Simulation summary

According to WC, Sb2 Ta3 Zr3 (Pmm2) (keeping the Ta₃Nb₃Sb₂ lattice) has a density of states within about 0.2 eV of the Fermi level of 1.158 states/eV per atom.
At the SevenNet-l3i5 (machine-learned potential) level, Ga2 N5 Sc2 Y1 (I-4m2) shows a lowest optical phonon at the zone centre (negative if imaginary) of 88.29 cm⁻¹.
At the DFT-PBE level, Al2 Ga1 In1 N12 Sc8 (P-1) (-1.5% equibiaxial strain in (001)) (remark: without LO-TO splitting) shows a highest zone-center phonon frequency of 706 cm⁻¹.
According to SevenNet-0+D3(BJ) (machine-learned potential), Cd2 Mg2 Se3 Te1 (P3m1) (+1.2% equibiaxial strain in (0001)) has a lowest optical phonon at the zone centre (negative if imaginary) of 27.17 cm⁻¹.
According to GFN1-xTB (tight binding), S4 W1 Zr1 (P-6m2) (-1% equibiaxial strain in (0001)) (remark: doubtful: it relaxed to a cell whose proportions differ from the given one's by over 8%) has a density of states within about 0.2 eV of the Fermi level of 0.176 states/eV per atom, an energy relative to the unstrained cell of 2.436 meV/atom and a mean in-plane stress, positive in tension of -2.086 GPa.
According to DFT-PBEsol, Ge2 N4 Si1 (Cc) (-0.5% equibiaxial strain in (001)) has a longest distance from Si to its first shell of neighbours of 1.776 Å and a strain normal to the (001) plane of 0.322 %.
According to DFT-PBEsol, Ga2PSb (P-4m2) (on the lattice of In2PSb) (remark: doubtful) has a bulk modulus of 15 GPa.
According to DFT-PBE, La1 Nd1 (R-3m) (-0.75% equibiaxial strain in (0001)) has a lattice constant a of 3.654 Å, a lattice constant c of 18.20 Å, a density of 6.701 g/cm³, a mean distance to the nearest neighbour of 3.654 Å, a shortest distance from La to its first shell of neighbours of 3.654 Å and a longest distance from La to its first shell of neighbours of 3.695 Å.
According to GFN1-xTB (tight binding), Al2 In1 P3 (Pmm2) (-1.2% equibiaxial strain in (010)) has an energy relative to the unstrained cell of 2.601 meV/atom and a mean in-plane stress, positive in tension of -1.524 GPa.
At the r2SCAN+rVV10 level, Ag1 O3 Ta1 (Cmcm) shows a theoretical band gap of 1.81 eV.
At the SevenNet-0 (machine-learned potential) level, Bi1 Co1 Zr1 (F-43m) shows a formation energy of -0.40 eV per atom.
At the WC level, Zr4Ni4GeSi3 (Pm) (remark: doubtful: it includes the strain energy of another functional's geometry) shows a formation energy of -0.94 eV per atom.
According to SevenNet-l3i5 (machine-learned potential), ZrTaNb2N4 (Pmm2) (+1.2% biaxial strain in the (001) plane) has an energy relative to the unstrained cell of 4.951 meV/atom and a mean in-plane stress, positive in tension of 5.869 GPa.
According to EAM (force field), Co2 Pd1 Pt1 (Pmmm) has a bulk modulus of 222 GPa.
At the DFT-PBE level, K1 Na1 Nb1 O6 Sb1 (F-43m) shows a volume of 12.7 Å³ per atom.
According to DFT (LDA), TlInSe2 (I4/mcm) has an elastic constant C33 of 87.01 GPa, an elastic constant C44 of 15.61 GPa, a Poisson's ratio (Hill average) of 0.295, a longitudinal speed of sound in a polycrystal of 2.777 km/s, a transverse speed of sound in a polycrystal of 1.498 km/s and an elastic Debye temperature of 168.4 K. Experimentally, it has a C33 of 83.54 GPa (single crystal, ultrasonic pulse-echo overlap) and a C44 of 11.88 GPa (single crystal, ultrasonic pulse-echo overlap).